Task: estimate the HSE06 hybrid DFT result for the (100) surface of YPdBC (P4/nmm) (11.1 Å film).
Answer: calculated energy band gap 0.00 eV

Q: What does HISS give for the (10-10) surface of BaMgAu2Zn2 (P-3m1) (11.7 Å film)?
A: The calculated energy band gap is 0.00 eV.

Task: estimate the HSEsol result for La₂TiZnBiAsO₂ (No. 24).
Answer: calculated energy band gap 0.00 eV

Task: estimate the GGA-PBEsol result for Zn3NiO4 (Cmmm) (remark: not the ground state).
Answer: calculated energy band gap 0.34 eV

Task: estimate the PBEsol+D3 result for a (0 1 0) slab of Cd₅ZnO₆ (No. 12) (slab thickness = 4.9 Å).
Answer: calculated energy band gap 0.00 eV
Experimentally, Cd5ZnO6 (alloy, Fm-3m) has an optical gap of 2.88 eV (film, optical absorption).

Task: estimate the HSE06 hybrid DFT result for a (1 0 0) slab of Li₅CuO₄ (No. 12) (slab thickness = 8.9 Å).
Answer: calculated energy band gap 2.44 eV

Q: What does r2SCAN meta-GGA give for the (10-10) surface of Ti3Co2Au3 (P-62m) (11.8 Å film)?
A: The calculated energy band gap is 0.00 eV.

Q: What does TM give for ordered Hg₀.₇₅Cd₀.₂₅Se₀.₃₇₅S₀.₁₂₅Te₀.₅ (No. 6)?
A: The calculated energy band gap is 0.00 eV.

Q: What does DFT-LDA give for a (1 0 1) slab of theta-Al₂Cu (No. 140) (slab thickness = 3.8 Å)?
A: The calculated energy band gap is 0.00 eV.
Measurements on bulk Al2Cu (Al2Cu type, I4/mcm) find a band gap of 0 eV (a metal, no gap).

Task: estimate the LDA (VWN) result for a (1 0 0) slab of Ni₂CuIn (No. 139) (slab thickness = 7.7 Å).
Answer: calculated energy band gap 0.00 eV

Q: What does HISS give for the (100) surface of GaAl2AsSb2 (I-4m2) (4.2 Å film)?
A: The calculated energy band gap is 2.11 eV.

Q: What does rMS-RPBEl give for the (110) surface of TaNbMo2 (P4/mmm) (6.8 Å film)?
A: The calculated energy band gap is 0.00 eV.

Task: estimate the vdW-DF2 result for ZnSnAsSb (I212121).
Answer: calculated energy band gap 0.00 eV

Task: estimate the GGA-PBEsol result for a (11-20) slab of YAuSi (No. 187) (slab thickness = 4.3 Å).
Answer: calculated energy band gap 0.00 eV

Task: estimate the HSEsol result for a (010) film of FeCo2B (about 10 Å thick, with Pd for the outermost Co).
Answer: calculated energy band gap 0.00 eV

Task: estimate the HSE06 hybrid DFT result for TaIr₃ (No. 166).
Answer: calculated energy band gap 0.00 eV